Simulation summary

We ran mBJ on CuBS2 (space group I-42d) and found that its calculated largest Eg near the Fermi energy is 2.296 eV and its calculated E_LUMO − E_HOMO is 2.296 eV. In experiments on CuBS2 (I-42d), the band gap is 3.61 eV (powder, UV-Vis diffuse reflectance).
We ran r2SCAN+SOC on Si_C (site 5 of 5) in Nb9TaC5 (space group P3m1) (Si doping level: 6.67%) and found that its electronic density of states near the Fermi level (within about 0.4 eV) is 0.420 states/eV per atom.
We ran HSE06 on the (11-20) surface of Sr2AsCl (space group R-3m) (4.5 Å film) and found that its calculated band gap Eg is 1.7 eV.
We ran MACE-MPA-0 (machine-learned potential) on TiZrGeSi3 (space group C2) and found that its volume is 16 Å^3/atom.
We ran SevenNet-l3i5 (machine-learned potential) on In4PAs2Sb (space group I-42m) and found that its lowest optical-branch frequency at the BZ center (negative for an imaginary mode) is 49.29 cm^-1.
When the Pt3RhV2 (110) surface (space group Pmm2) (d_slab = 8.7 Å) is calculated with PBEsol, the surface energy is 2.4 J m-2.
When zinc tin trioxide (space group R-3c) is calculated with PBEsol+U, the CBM effective mass is 0.20 m0.
We ran rVV10 on Te2As2S (space group R-3m) and found that its bulk modulus B is 38 GPa.
When BaNiIrAs2 (space group F222) is calculated with PBEsol, the electronic density of states near the Fermi level (within about 0.4 eV) is 0.792 states/eV per atom.
When Nb_Sc in InPt2ScSr (space group I-4m2) (1 out of 5) is calculated with PBEsol, the electronic density of states near the Fermi level (within about 0.4 eV) is 0.692 states/eV per atom.
When a neutral Zr vacancy (next to 4 C and 2 N) in Zr3Nb5C4N4 (space group P1) (32-atom cell) is calculated with mTASK, the electronic density of states near the Fermi level (within about 0.4 eV) is 0.300 states/eV per atom.
We ran PBEsol+D3(BJ) on CaLiNaBr4 (space group Cm) and found that its formation energy from the elements is -2.2 eV/atom.
When AlW3Mo2 (space group Cm) is calculated with revTPSS, the electronic density of states near the Fermi level (within about 0.4 eV) is 0.560 states/eV per atom.
We ran SOGGA on a neutral Se vacancy (site 2 of 2) in a sheet of Mo4S5Se2Te (36-atom cell) (remark: doubtful) and found that its ionization potential (IP) is 5.2 eV.
When BaCa2MgSnSiO8 (space group P3) is calculated with r²SCAN, the volume is 13 Å^3/atom.
When Ga_Ge (next to 4 Ni, 4 Pd and 1 Ti) in Ni2PdTiGe2 (space group P4mm) (1 out of 8) is calculated with r²SCAN, the a is 3.658 Å, the lattice parameter c is 6.227 Å, the average distance from the impurity site to the 9 nearest atoms is 2.527 Å and the ΔV_atom/V_atom is 0.024 %.